Simulation summary

HfCrC2 (hafnium chromium carbide) (R-3m, No. 166); LDA (remark: doubtful); volume 9.9 Å³ per atom
stannite-type Cu2CdSnSe4, +1% uniaxial strain along [110]; r²SCAN; volume 24.7 Å³ per atom [lab value: unstrained Cu2CdSnSe4 (I-42m): volume 24.26 Å³/atom (diffraction)]
LuSiGeNbO8 (I-4m2, No. 119); GGA-PBEsol; volume 11.3 Å³ per atom
ordered In0.5Al2.5NAs2 (Pmm2, No. 25); SevenNet-l3i5 (machine-learned potential) (remark: doubtful: it relaxed to a cell whose proportions differ from the given one's by over 8%); volume 19.0 Å³ per atom
ScTiN2 (scandium titanium nitride) (Pmmn, No. 59), -2% uniaxial strain along [010]; GGA-PBE; volume 10.3 Å³ per atom
hexagonal LiZnSb, at 1.5 GPa; MACE-MPA-0 (machine-learned potential); volume 20.1 Å³ per atom
TaNbN (tantalum niobium nitride) (P4/nmm, No. 129); GGA-PBEsol; volume 12.9 Å³ per atom
ordered Cd0.5Zn0.5S (Pm, No. 6), +1.5% biaxial strain in the (001) plane; Stillinger-Weber (force field); volume 22.7 Å³ per atom
ordered In0.5Al0.5Sb (P-4m2, No. 115); PET-OMat-S (machine-learned potential); volume 33.2 Å³ per atom
ordered Sn0.5Ge0.5O2 (Cmmm, No. 65), +1.5% uniaxial strain along [100]; rigid-ion Morse (force field); volume 10.7 Å³ per atom
zinc blende CdS (F-43m, No. 216), -1.5% uniaxial strain along [001]; PW91; volume 26.0 Å³ per atom [lab value: unstrained CdS (F-43m): volume 24.81 Å³/atom (diffraction)]
Zn2PCl (P3m1, No. 156), -3.6% biaxial strain in the (0001) plane; MACE-MPA-0+D3(BJ) (machine-learned potential); volume 21.1 Å³ per atom
marcasite FeTe2 (Pnnm, No. 58), -1% uniaxial strain along [010]; GGA-PBE; volume 21.2 Å³ per atom [lab value: unstrained FeTe2 (Pnnm): volume 21.44 Å³/atom (diffraction)]
ordered WSe1.25Te0.75 (Cm, No. 8), +1.6% biaxial strain in the (100) plane; PBE+D3(BJ); volume 22.0 Å³ per atom
B8N6PAs (Pmm2, No. 25), at 3 GPa; PBE+D3(BJ); volume 9.9 Å³ per atom
ordered Nb0.5Ta0.5W (Cmm2, No. 35); GGA-PBEsol; volume 16.5 Å³ per atom
Co2RhNiP2 (cobalt rhodium nickel phosphide) (P-62m, No. 189), -1% uniaxial strain along [0001]; MACE-MPA-0 (machine-learned potential); volume 11.6 Å³ per atom
YRu2P2 (yttrium ruthenium phosphide) (I4/mmm, No. 139); GGA-PBEsol; volume 15.2 Å³ per atom
TiTaRu2 intermetallic (P4/mmm, No. 123); GGA-PBE; volume 15.2 Å³ per atom
TaNbO5 (tantalum niobium oxide) (Pmc21, No. 26), +1.2% biaxial strain in the (010) plane; GGA-PBEsol; volume 17.7 Å³ per atom
TiRuO4 (Cmmm); PET-OMat-S (machine-learned potential); volume 10.8 Å³ per atom
Ag (Im-3m, No. 229); GGA-PBE; volume 18.0 Å³ per atom [lab value: Ag (Fm-3m): volume 17.05 Å³/atom (293 K, diffraction)]
ZnBi2Te4 (zinc bismuth telluride) (R-3m, No. 166); LDA; volume 30.1 Å³ per atom
ordered Hf0.25Ti0.75O2 (Immm, No. 71); PET-MAD-S 1.6 (machine-learned potential); volume 10.9 Å³ per atom
half-Heusler TbNiSb (F-43m); r²SCAN; volume 21.2 Å³ per atom [lab value: volume 21.11 Å³/atom (diffraction)]
PtZnSeTe (P4/mmm, No. 123); optB88-vdW; volume 21.3 Å³ per atom
Re2ZnAl intermetallic (P4/mmm, No. 123); SevenNet-l3i5 (machine-learned potential); volume 14.7 Å³ per atom
Ni3Al4 intermetallic (C2/m, No. 12); GGA-PBEsol; volume 14.0 Å³ per atom
MgZnO2 (Cmmm); PBE+D3; volume 12.7 Å³ per atom
HfZrTiN3 (P3m1), -3% biaxial strain in the (0001) plane; GGA-PBEsol; volume 10.5 Å³ per atom
Hg2BiBr (mercury bismuth bromide) (R-3m, No. 166), at 2 GPa; GGA-PBE; volume 29.5 Å³ per atom
ordered Sn0.0625Ge0.0625Si0.875 (P-42m, No. 111), +0.8% biaxial strain in the (001) plane; GGA-PBE; volume 21.6 Å³ per atom